crystal; symmetry; functional; remark; result; expt.
Ir2MnGa; P4/mmm; r²SCAN; -; "largest atomic magnetic moment 3.75 μB; magnetic polarization J 0.00 T; magnitude of the spin polarization at the Fermi level 0.00 %; magnetic energy difference ΔE = E_other − E_FM (lowest-energy other order) -17 meV per magnetic atom"; -
monoclinic CuFeInO4; P2/m; r2SCAN+U; -; "largest atomic magnetic moment 3.82 μB; magnetic polarization J 0.00 T; magnetic energy difference ΔE = E_other − E_FM (lowest-energy other order) -63 meV per magnetic atom"; -
orthorhombic MnCoGe2; Cmcm; r²SCAN; -; "largest atomic magnetic moment 4.02 μB; magnetic polarization J 0.00 T; magnitude of the spin polarization at the Fermi level 0.00 %; magnetic energy difference ΔE = E_other − E_FM (lowest-energy other order) -14 meV per magnetic atom"; -
monoclinic Eu3Dy2Si3; C2/m; r²SCAN; "4f moments left out; the magnetic order is undecided"; "largest atomic magnetic moment 6.89 μB; magnetic polarization J 1.22 T; magnitude of the spin polarization at the Fermi level 57 %; magnetic energy difference ΔE = E_other − E_FM (lowest-energy other order) 1 meV per magnetic atom"; -
tetragonal MnRhZnAl2; I4mm; r²SCAN; -; "largest atomic magnetic moment 3.28 μB; magnetic polarization J 0.00 T; magnitude of the spin polarization at the Fermi level 0.00 %; magnetic energy difference ΔE = E_other − E_FM (lowest-energy other order) -35 meV per magnetic atom"; -
tetragonal LaTaCuSi; P4/nmm; r²SCAN; the magnetic order is undecided; "largest atomic magnetic moment 0.20 μB; magnetic polarization J 0.00 T; magnitude of the spin polarization at the Fermi level 0.00 %; magnetic energy difference ΔE = E_other − E_FM (lowest-energy other order) -1 meV per magnetic atom"; -
triclinic MnScTiO5; P-1; r2SCAN+U; -; "largest atomic magnetic moment 3.31 μB; magnetic polarization J 0.00 T; magnetic energy difference ΔE = E_other − E_FM (lowest-energy other order) -3 meV per magnetic atom"; -
rhombohedral Nb2Cr2C3; R-3m; r²SCAN; -; "largest atomic magnetic moment 1.93 μB; magnetic polarization J 0.00 T; magnitude of the spin polarization at the Fermi level 0.00 %; magnetic energy difference ΔE = E_other − E_FM (lowest-energy other order) -128 meV per magnetic atom"; -
hexagonal vanadium(II) oxide; P63/mmc; r2SCAN+U; -; "largest atomic magnetic moment 2.11 μB; magnetic polarization J 0.00 T; magnetic energy difference ΔE = E_other − E_FM (lowest-energy other order) -508 meV per magnetic atom"; -
orthorhombic NbMoMn3P5; Pnma; r2SCAN+rVV10; -; "largest atomic magnetic moment 2.84 μB; magnetic polarization J 0.00 T; magnitude of the spin polarization at the Fermi level 0.00 %; magnetic energy difference ΔE = E_other − E_FM (lowest-energy other order) -44 meV per magnetic atom"; -
NiV11O18; P1; HSE06; -; "largest atomic magnetic moment 1.68 μB; magnetic polarization J 0.12 T; magnetic energy difference ΔE = E_other − E_FM (lowest-energy other order) -12 meV per magnetic atom"; -
GeIr2O6; Pnnm; r²SCAN; -; "largest atomic magnetic moment 0.31 μB; magnetic polarization J 0.00 T; magnitude of the spin polarization at the Fermi level 0.00 %; magnetic energy difference ΔE = E_other − E_FM (lowest-energy other order) -7 meV per magnetic atom"; -
tetragonal Rb13Fe17O32; I-4; r2SCAN+U; -; "largest atomic magnetic moment 3.85 μB; magnetic polarization J 0.06 T; magnetic energy difference ΔE = E_other − E_FM (lowest-energy other order) -332 meV per magnetic atom"; -
tetragonal Mn3FeNi4; I4/mmm; r²SCAN; -; "largest atomic magnetic moment 3.75 μB; magnetic polarization J 2.16 T; magnitude of the spin polarization at the Fermi level 52 %"; -
rhombohedral La3O4; R-3m; r²SCAN; the magnetic order is undecided; "largest atomic magnetic moment 0.06 μB; magnetic polarization J 0.08 T"; -
tetragonal BaCo2Ge2; I4/mmm; r²SCAN; -; "largest atomic magnetic moment 1.30 μB; magnetic polarization J 0.00 T; magnitude of the spin polarization at the Fermi level 0.00 %; magnetic energy difference ΔE = E_other − E_FM (lowest-energy other order) -26 meV per magnetic atom"; -
V(OH)2; P-3m1; r2SCAN+U; -; "largest atomic magnetic moment 2.27 μB; magnetic polarization J 0.00 T; magnetic energy difference ΔE = E_other − E_FM (lowest-energy other order) -49 meV per magnetic atom"; -
triclinic Ni2NbO5; P-1; r2SCAN+U; -; "largest atomic magnetic moment 1.66 μB; magnetic polarization J 0.41 T; magnetic energy difference ΔE = E_other − E_FM (lowest-energy other order) 2 meV per magnetic atom"; -
Ba3Os5O15; P4/mbm; r²SCAN; -; "largest atomic magnetic moment 1.03 μB; magnetic polarization J 0.00 T; magnitude of the spin polarization at the Fermi level 0.00 %; magnetic energy difference ΔE = E_other − E_FM (lowest-energy other order) -105 meV per magnetic atom"; -
monoclinic Mo2OBr2; C2/m; r2SCAN+U+rVV10; -; "largest atomic magnetic moment 2.14 μB; magnetic polarization J 0.00 T; magnetic energy difference ΔE = E_other − E_FM (lowest-energy other order) -416 meV per magnetic atom"; -
MnFeB2; Amm2; r²SCAN; -; "largest atomic magnetic moment 2.47 μB; magnetic polarization J 1.55 T; magnitude of the spin polarization at the Fermi level 19 %; magnetic energy difference ΔE = E_other − E_FM (lowest-energy other order) 43 meV per magnetic atom"; MnFeB2 (alloy, Pnma): saturation moment per atom 0.6816 μB (magnetometry)
orthorhombic BiCoMn2O6; Pca21; r2SCAN+U+rVV10; -; "largest atomic magnetic moment 3.33 μB; magnetic polarization J 0.43 T; magnetic energy difference ΔE = E_other − E_FM (lowest-energy other order) -19 meV per magnetic atom"; -
orthorhombic DyYbHf; Pmmn; r²SCAN; "4f moments left out; the magnetic order is undecided"; "largest atomic magnetic moment 0.14 μB; magnetic polarization J 0.01 T; magnitude of the spin polarization at the Fermi level 10 %"; -
monoclinic YMo5; P21/c; r²SCAN; -; "largest atomic magnetic moment 0.20 μB; magnetic polarization J 0.01 T; magnitude of the spin polarization at the Fermi level 2 %; magnetic energy difference ΔE = E_other − E_FM (lowest-energy other order) 9 meV per magnetic atom"; -